DFT results

Crystal; Symmetry; Case; experimental value; Method; Remark; Result
palladium silicide PdSi2; C2/m; -; -; hybrid DFT (HSE06); -; average DOS within approximately ±0.2 eV of the Fermi level 0.205 states/eV per atom
intermetallic Al2V3Mo2; R-3m; -; -; MACE-MPA-0 (machine-learned potential); -; average volume per atom 15 Å³/atom
gold germanide Au4Ge; P4/nbm; -; -; PBEsol+SOC; -; E_f 0.1 eV/atom
barium hexafluoroiridate(IV); R-3m; under uniaxial strain of -1.5% in the [11-20] direction; -; DFT (r2SCAN); -; "average DOS within approximately ±0.2 eV of the Fermi level 0.701 states/eV per atom; spin polarization near the Fermi level -99.96 %; maximum local spin moment 0.721 μB; stress along the uniaxial loading direction (positive for tension) -0.784 GPa"
intermetallic SrLa3Mg4; P4/mmm; -; -; DFT (r2SCAN); -; calculated energy band gap 0.0 eV
indium zinc iodide InZnI3; C2/m; -; -; r2SCAN+rVV10; doubtful; CBM effective mass 0.49 m_0
K3Ag3SbAs; R3m; at 3 GPa; -; GW (G0W0 from HSE06); -; calculated energy band gap 1.7 eV
sodium indium bismuth hydride NaInBiH; P6_3mc; -; -; PET-MAD-S 1.6 (machine-learned potential); -; "c44 10.95 GPa; Poisson's ratio (Voigt–Reuss–Hill average) 0.265; aggregate compressional wave velocity V_P 2.794 km/s; polycrystalline shear wave velocity 1.580 km/s; Debye temperature from elastic constants 177.0 K"
Ba3BiO; Pm-3m; -; -; WC; -; average volume per atom 31 Å³/atom
CsCl-type MnPd; -; (111) plane strained biaxially by -3%; unstrained MnPd (P4/mmm): ordered moment 4.4 μB (for Mn, neutron diffraction); MS1; not the ground state; "average DOS within approximately ±0.2 eV of the Fermi level 0.513 states/eV per atom; spin polarization near the Fermi level -42.18 %; maximum local spin moment 4.091 μB; energy difference ΔE with respect to the unstrained lattice 26.62 meV/atom; average in-plane stress (tensile positive) -10.12 GPa"
In4AlP2Sb3; C2; -; -; DFT (r2SCAN); -; E_f -0.3 eV/atom
iron(II) niobate; P4_2/mnm; -; FeNb2O6 (Pbcn): volume 11.43 Å³/atom (diffraction); hybrid DFT (HSE06); -; average volume per atom 12 Å³/atom